Simulation summary

1. CsMgCl3 (space group R-3m, No. 166): PW91 hole effective mass (harmonic mean over directions) 1.662 m_e
2. zinc-blende CuI: HSE06 hybrid DFT calculated smallest direct gap 2.557 eV; vs lab value: band gap 2.94 eV (300 K, direct)
3. Rb4CuPBr3 (space group P-6m2, No. 187), at 0.5 GPa: RPBE atomic volume 41.7 Å³ per atom
4. Cd2BiAsS6 (space group P-31c): DFT (PBE) (remark: doubtful: the gap is so narrow that the bands may be inverted) conduction-band effective mass 0.83 m_e
5. Na3AsSe4 (space group P-421c, No. 114), +2.25% biaxial strain in the (001) plane: DFT (PBEsol) calculated energy band gap 0.43 eV
6. HfZrCN (space group R3m, No. 160), -1% biaxial strain in the (0001) plane: DFT (PBE) atomic volume 12.2 Å³ per atom
7. WMo2ReS8 (space group P-6m2, No. 187), +2% uniaxial strain along [11-20]: GFN1-xTB (tight binding) N(E) within ~0.4 eV of EF 0.205 states/eV per atom, E(ε) − E(0) 2.512 meV atom⁻¹, uniaxial tensile stress (negative in compression) 2.320 GPa
8. Al4As3P (space group P-43m, No. 215): DFT (PBE) crystallographic density Dx 3.306 g cm⁻³, average nearest-neighbor distance 2.434 Å, lattice parameter a 5.674 Å, ⟨d⟩ from the Al site to its 4 NNs 2.457 Å
9. TaNbCo6 (space group P-6m2, No. 187), +3.6% uniaxial strain along [1-100]: DFT (PBEsol) N(E) within ~0.2 eV of EF 1.008 states/eV per atom, E(ε) − E(0) 14.85 meV atom⁻¹, uniaxial tensile stress (negative in compression) 11.05 GPa
10. InGaSe2 (space group P4/mmm, No. 123), +4.5% biaxial strain in the (001) plane, other dimensions held: DFT (PBEsol) lowest optical phonon frequency at Γ (imaginary shown as negative) -28.17 1/cm
11. Cu3Sb2P4 (space group P-43m, No. 215): DFT (PBEsol) atomic volume 20.8 Å³ per atom
12. HfTiCu2Ge2 (space group I4mm, No. 107), +1.2% biaxial strain in the (110) plane: DFT (PBEsol) atomic volume 15.2 Å³ per atom
13. BaSrZr2S6 (space group P-6m2): DFT (PBEsol) atomic volume 24.0 Å³ per atom
14. SrAl2Si2 (space group P-3m1, No. 164): DFT (PBE) N(E) within ~0.2 eV of EF 0.131 states/eV per atom, free-carrier plasma energy averaged over all directions 1.643 eV, intraband plasma energy for polarisation parallel to the basal plane 1.885 eV, Drude plasma energy ħω_p along the c axis 0.998 eV, ρ0λ averaged over transport directions 86.24 10⁻¹⁶ Ω m², ρ0λ within the basal plane 67.85 10⁻¹⁶ Ω m²
15. C14 Laves phase TiFe2, -1.6% biaxial strain in the (0001) plane: RPBE (remark: doubtful) N(E) within ~0.4 eV of EF 1.075 states/eV per atom, spin polarisation in the vicinity of the Fermi level -9.30 %, maximum site-projected spin moment 1.832 μ_B, E(ε) − E(0) 6.722 meV atom⁻¹, average in-plane stress (tensile positive) -4.867 GPa; vs lab value: TiFe2 (P63/mmc): ordered moment 1.4 μB (for Fe, the largest, on the 6h site, at 4 K)
16. Ti2TaVSi4 (space group Pmmm, No. 47), +2.4% uniaxial strain along [100], other dimensions held: DFT (PBEsol) average nearest-neighbor distance 2.565 Å, shortest Ta–neighbor distance in the first coordination shell 2.639 Å, distance from Ta to its farthest first-shell neighbor 2.880 Å